According to DFT-LDA, AlGa2N3 [R3] has a hole mass (harmonic mean over directions) of 0.529 m_e. According to HSE06@PBE, ordered MoS1.25Se0.75 [Cm] (-3.6% biaxial strain in the (100) plane, other dimensions held) has a computed smallest direct gap of 1.567 eV. According to GGA-PBE, Zr3TaN4 [R-3m] has a density of 9.015 g/cm³, a mean distance to the nearest neighbour of 2.259 Å, a lattice constant a of 3.216 Å, a lattice constant c of 31.50 Å and a mean distance from the Zr site to its 6 nearest neighbours of 2.293 Å. Experimentally, unstrained CdO (phase not stated) has a smallest direct gap of 2.28 eV (100 K, thermoreflectance). At the PBE0 level, wurtzite CdO [P63mc] (-1% biaxial strain in the (0001) plane) shows a computed smallest direct gap of 1.775 eV. According to PET-OMAD-S (machine-learned potential), Mo5ZrN6 [C2/m] (-0.8% biaxial strain in the (001) plane) has an energy relative to the unstrained cell of 2.222 meV/atom and a mean in-plane stress, positive in tension of -4.490 GPa. At the PET-OMat-S (machine-learned potential) level, TiNb2N3 [I4/mmm] (+2% uniaxial strain along [110]) shows an energy relative to the unstrained cell of 6.753 meV/atom and a uniaxial stress, positive in tension of 9.654 GPa. According to GGA-PBE, HfCaO2F2 [R3m] (-0.8% uniaxial strain along [11-20]) has a computed band gap of 5.55 eV. According to SevenNet-l3i5 (machine-learned potential), Al3As2Sb [P3m1] has a formation energy of -0.36 eV per atom. According to GFN1-xTB (tight binding), Pd (+2% biaxial strain in the (001) plane, other dimensions held) has an energy relative to the unstrained cell of 12.34 meV/atom and a mean in-plane stress, positive in tension of 5.401 GPa. According to MACE-MPA-0 (machine-learned potential), ordered Ba0.5Sr0.5HfO3 [Cmmm] (-0.75% uniaxial strain along [100]) has a volume of 14.4 Å³ per atom. Measurements on unstrained SiO2 (P42/mnm) find an optical gap of 8.75 eV (single crystal, 290 K, optical absorption threshold). At the GGA-PBE level, high quartz (SiO2) (+1.2% biaxial strain in the (0001) plane) shows a computed smallest direct gap of 5.849 eV. At the GGA-PBE level, Mn2PdZn [P4/mmm] (-1.2% biaxial strain in the (001) plane) (remark: not the ground state) shows a magnetic moment of 1.93 μB per atom.